Computed values

| formula | space group | experiment | functional | volume per atom [Å3/atom] |
|---|---|---|---|---|
| In3Ga2Cl7 | R3 | - | optB86b-vdW | 31 |
| orthorhombic LiPdCu4 | Cmmm, orthorhombic | - | r2SCAN | 12 |
| trigonal Ir2Al2Ge | P-3m1, trigonal | - | r2SCAN | 16 |
| tetragonal KAg2P | I4/mmm, tetragonal | - | r2SCAN+rVV10 | 26 |
| hexagonal Ba6Pd2Si | P-62m, hexagonal | - | PBEsol | 35 |
| BiPoI | P-3m1 | - | rev-vdW-DF2 | 40 |
| monoclinic NaSn2Br5 | C2/c, monoclinic | - | r2SCAN+rVV10 | 30 |
| rhombohedral BaPbSn2O6 | R3, rhombohedral | - | HSE06 | 14 |
| rhombohedral Sb3O3(BO3) | R3, rhombohedral | - | r2SCAN+rVV10 | 16 |
| tetragonal MoCuGa4 | I4/mmm, tetragonal | - | r2SCAN | 17 |
| mitrofanovite Pt3Te4 | - | volume = 23.21 Å³/atom (diffraction) | r2SCAN+rVV10 | 24 |
| tetragonal KH4ClF4 | P4/nbm, tetragonal | - | r2SCAN+rVV10 | 14 |
| trigonal Ba3SeS2 | P-3m1, trigonal | - | r2SCAN | 34 |
| monoclinic RbSCN (rubidium thiocyanate) | Cm, monoclinic | - | r2SCAN+rVV10 | 23 |
| tetragonal Cs2PbI2F2 | I4/mmm, tetragonal | - | r2SCAN+rVV10 | 33 |
| orthorhombic YAl3C | Cmcm, orthorhombic | - | r2SCAN | 17 |
| orthorhombic PbW2O2Cl6 | Immm, orthorhombic | - | r2SCAN+rVV10 | 21 |
| La3Ac2 | R-3m | - | r2SCAN+rVV10 | 39 |
| tetragonal Cs3In4Ga4Sn | I-4m2, tetragonal | - | r2SCAN | 33 |
| Li2LaCd | Fm-3m | - | r2SCAN | 23 |
| scheelite-type calcium selenate | - | - | optB86b-vdW | 12 |
| Ru2VSi | Fm-3m | - | PBEsol | 13 |
| cubic RbSrCl3 | - | - | rev-vdW-DF2 | 35 |
| Ra2AuSb | Fm-3m | - | r2SCAN | 38 |